Formula & Space group & System & Method & Result & experiment \\
\hline
β-cristobalite-type germania & I4̄2d, #122 & - & GW (G0W0@PBEsol) & computed smallest direct gap 6.702 eV & GeO2 (rutile, P42/mnm): band gap 4.68 eV \\
Pb7 S3 Se3 Te1 & R3m, #160 & +2% biaxial strain in the (0001) plane, other dimensions held & MS-PBEl & computed smallest direct gap 0.625 eV & - \\
Mg5 Se4 Te1 & Immm, #71 & +2% biaxial strain in the (100) plane, other dimensions held & mTASK & computed smallest direct gap 3.068 eV & - \\
HP1-SiS2 & P21/c & - & HSE06+D3 & computed smallest direct gap 4.534 eV; hole mass (harmonic mean over directions) 1.569 m_e & - \\
rubidium potassium zinc telluride RbKZnTe & F4̄3m, #216 & on the lattice of RbKHgTe & r2SCAN & computed smallest direct gap 2.054 eV & - \\
HfZrTi2O8 & Cm & -1.6% biaxial strain in the (001) plane & HSE06 & computed smallest direct gap 4.560 eV & - \\
silver thiogallate (AgGaS₂) & P4̄m2, #115 & on the lattice of AgGaSe2 & HSE06 & computed smallest direct gap 1.388 eV & unstrained AgGaS2 (I-42d): band gap 2.58 eV \\
GaSc2N3 & Cmcm & -1.5% biaxial strain in the (100) plane & r2SCAN & computed smallest direct gap 1.688 eV & - \\
lead indium oxide Pb₂In₂O₅ & Immm, #71 & - & evGW0@PBEsol & computed smallest direct gap 2.440 eV & - \\
Al1 O3 Sb1 & R3m, #160 & - & DD-r²SCANH & computed smallest direct gap 4.936 eV & - \\
potassium titanium niobium oxide KTi₂NbO₆ & C2/m, #12 & - & r²SCAN50 & computed smallest direct gap 4.365 eV & - \\
silicon carbide (SiC) & P3m1, #156 & +2% biaxial strain in the (11-20) plane & HSE06 & computed smallest direct gap 3.715 eV; hole mass (harmonic mean over directions) 0.561 m_e & unstrained SiC (cubic, F-43m): smallest direct gap 6.0 eV (300 K); unstrained SiC (α, P63mc): hole mass 1 m_e (weighted average) \\
Cd5 Mg1 Se4 Te2 & P3m1, #156 & - & HSE06 & computed smallest direct gap 1.123 eV & - \\
cesium cadmium scandium chloride Cs₄CdSc₂Cl₁₂ & R3̄m, #166 & +1.12% shear strain between [11-20] and [1-100] & HSE06 & computed smallest direct gap 5.016 eV; energy relative to the unstrained cell 0.154 meV/atom; shear stress 0.125 GPa & - \\
magnesium zirconium titanium oxide Mg₂ZrTiO₆ & R3, #146 & +2.4% biaxial strain in the (11-20) plane, other dimensions held & HSE06 & computed smallest direct gap 5.138 eV & - \\
Br6 C3 & P1̄, #2 & - & rVV10 & computed smallest direct gap 2.222 eV & - \\